Calculated properties

Crystal & Space group & Theory & Cell volume per atom [Å3/atom] & experiment \\
\hline
KRaAmWO6 & F-43m, cubic & r²SCAN & 15.4 & - \\
BaNi(CO3)2 & R-3m, rhombohedral & r2SCAN+U & 12.1 & - \\
BaCaOsO6 & P312, trigonal & r²SCAN & 16.5 & - \\
PbGaNpCl6 & P-31c, trigonal & r2SCAN+U & 32.6 & - \\
NaMnP2O7 & P21 & r2SCAN+U & 12.1 & NaMnP2O7 (P-1): volume 12.18 Å³/atom (diffraction) \\
TaIr3 & P63/mmc, hexagonal & r²SCAN & 14.8 & TaIr3 (Pm-3m): volume 14.70 Å³/atom (diffraction) \\
K4NaCl5 & R-3m, rhombohedral & r2SCAN+rVV10 & 28.4 & - \\
C15H13ClN4O2 & P-1 & r2SCAN+rVV10 & 10.3 & - \\
MgTh8S17 & C2/m, monoclinic & r²SCAN & 24.3 & - \\
MnRh2Al8 & Immm, orthorhombic & r²SCAN & 14.8 & - \\
LaY2Sb3 & P-3m1, trigonal & r2SCAN+rVV10 & 31.2 & - \\
WNi6Sb & Pmm2 & r²SCAN & 12.0 & - \\